Computed values

We ran PBEsol0 on trigonal NaCuCl2 (space group P3m1) and found that its calculated minimum direct band gap is 3.450 eV. When orthorhombic MnCoPdNi (space group Pmm2) ((001) in-plane biaxial strain of +4.5%) is calculated with RPBE, the total magnetic moment per atom is 1.58 μB/atom. When wurtzite BP (space group P63mc) (+0.5% biaxial strain in the (0001) plane) is calculated with SCAN (remark: without LO-TO splitting), the top zone-centre optical mode is 811 cm-1. When unstrained BP (zinc blende, F-43m) is measured, the highest zone-centre phonon is 794 cm⁻¹ (300 K, Raman scattering). We ran PBEsol on rock-salt TiN (space group Fm-3m) (-0.5% uniaxial strain along [110]) and found that its volume per atom is 9.3 A^3/atom. When unstrained TiN (Fm-3m) is measured, the volume is 9.51 Å³/atom (diffraction). We ran PBE on tetragonal NbO2 (niobium(IV) oxide) (space group I4_1/amd) and found that its electronic density of states near the Fermi level (within about 0.2 eV) is 0.242 states/eV per atom. When rhombohedral Sr3CrFeO6 (space group R-3c) is calculated with PBE+U, the volume per atom is 13.7 A^3/atom. We ran PBEsol on monoclinic Ti2NbAl9 (space group C2/m) and found that its electronic density of states near the Fermi level (within about 0.4 eV) is 0.359 states/eV per atom. When WMoN2 (space group P3m1) (+2.4% biaxial strain in the (0001) plane) is calculated with PBE, the unit-cell parameter a is 3.005 Å, the unit-cell parameter c is 18.70 Å, the density is 10.48 g/cm3, the mean nearest-neighbor separation is 1.984 Å, the shortest Mo–neighbor distance in the first coordination shell is 1.975 Å and the longest Mo–X distance (X = first-shell neighbor) is 2.067 Å.